Within DFT-PBEsol, the (110) surface of xenotime yttrium phosphate (space group I4₁/amd, #141) (7.3 Å thick layer) is found to have an ionization energy of 7.4 eV.
Within PET-MAD-S 1.6 (machine-learned potential), the (311) surface of cubic strontium fluoride (space group Fm3̄m, #225) (10.6 Å thick layer) is found to have a γ_surf of 1.0 J/m^2. In the lab, SrF2 (fluorite, Fm-3m) shows a surface energy of 0.356 J/m² (controlled cleavage).
Within DFT-PBEsol, Sn incorporated on the Sc sublattice (SnSc) (site 3 of 4) in YSc₄InN₆ (space group Cm, #8) (1 out of 8) is found to have a substitution energy of 5.1 eV.
Within HSE06@PBE, Zn2SSe (space group R3m) is found to have a calculated energy gap of 2.6 eV.
A sheet of SnSb₂Te₄ (space group R3̄m, #166) (1L) was studied in DFT (LDA), where its electron affinity equals 4.5 eV.
SbAs₄ (space group C2/m, #12) was studied in DFT-PBE, where its D(E) averaged from about 0.4 eV below to about 0.4 eV above EF equals 0.155 states/eV per atom.
The (010) surface of B₄N₃P (space group Cm, #8) (6.8 Å thick layer) was studied in DFT-PBEsol, where its γ_surf equals 0.7 J/m^2.
Within DFT-PBE, a sheet of molybdite (molybdenum trioxide) (2 layers thick) is found to have an ionization energy of 8.1 eV. Experimentally, MoO3 (Pnma) has an ionisation energy of 9.5 eV.
Cl incorporated on the Se sublattice (ClSe) (next to 3 Li) in LiNa₂CuSe₂ (space group P6̄m2, #187) (5.56% Cl doping) was studied in r2SCAN+rVV10, where its calculated largest energy gap near the Fermi level equals 0.661 eV and its calculated HOMO-LUMO gap equals 0.000 eV.
Within DFT-r2SCAN, BaZn2P2 (space group I4/mmm) is found to have a length of lattice vector a of 4.002 Å and a lattice constant c of 13.28 Å. As measured, BaZn2P2 (I4/mmm) has a = 4.019, c = 13.228 Å (diffraction).
Within SevenNet-0 (machine-learned potential), Sn substituting for Ru in RuO2 (space group P42/mnm) (1 in 8) is found to have a substitution energy of -1.3 eV.
Hf4S4TeSe3 (space group P1) was studied in r2SCAN+D3(BJ), where its crystallographic density Dx equals 6.765 g cm⁻³, its ⟨dNN⟩ equals 2.585 Å, its length of lattice vector a equals 7.163 Å, its b-axis lattice constant equals 7.333 Å, its lattice constant c equals 7.406 Å and its average distance between Se and its 3 nearest neighbours equals 2.673 Å.